SnGeSeTe (space group Pm) / GW (G₀W₀@PBE) / calculated Eg^dir: 0.825 eV
rutile TiO2 (space group P42/mnm), +1% uniaxial strain along [001] / AM05 / calculated Eg^dir: 1.826 eV [observed: unstrained TiO2 (rutile, P42/mnm): smallest direct gap 3.2 eV]
2H-WSe2 (space group P63/mmc), +2% biaxial strain in the (0001) plane / DFT-LDA / calculated Eg^dir: 1.366 eV [observed: WSe2 (P63/mmc): smallest direct gap 1.69 eV (as the energy of the A exciton, extrapolated to 0 K, by reflectance contrast spectroscopy, on a flake 20 nm thick)]
moganite (SiO₂), uniaxial strain ∥ [001]: -1% / HSE06@PBE / calculated Eg^dir: 7.996 eV [observed: unstrained SiO2 (P42/mnm): optical gap 8.75 eV (single crystal, 290 K, optical absorption threshold)]